compound & symmetry & system & theory & remark & electron affinity (EA) [eV] & lab value \\
\hline
monoclinic GeTe$_2$ (0 0 1) & C2/c, #15 & 11.5 Å thin film & HSE06 hybrid DFT & doubtful: this k-mesh is coarse for a metal & 4.7 & - \\
rhombohedral KInSbH (11$\bar{2}$0) & R3m, #160 & 13.6 Å thin film & MS-PBEl & - & 2.6 & - \\
tetragonal Cs$_2$SnBr$_4$I$_2$ (1 0 1) & I4/mmm, #139 & 12.8 Å thin film & HSE12 & - & 4.4 & - \\
ScAg2InO4 & P-3m1 & (10-10) surface, 11.2 Å film & TM & - & 4.5 & - \\
monoclinic CsSnCl$_3$ (0 0 1) & - & 23.0 Å thin film & DFT (PBEsol) & - & 3.3 & CsSnCl3 (Pm-3m): electron affinity = 3.47 eV (film, IPES aligned with DFT DOS) \\
orthorhombic InRhO$_3$ (0 0 1) & Pnma, #62 & 7.9 Å thin film & HSE06 hybrid DFT & - & 4.1 & - \\
Pb4SSe3 & P21/m & (001) surface, 12.1 Å film & HSE06 hybrid DFT & - & 3.2 & - \\
monoclinic Cs$_2$Ga$_2$As$_2$O (1 1 0) & C2/m, #12 & 11.4 Å thin film & r2SCAN+D4 & - & 1.4 & - \\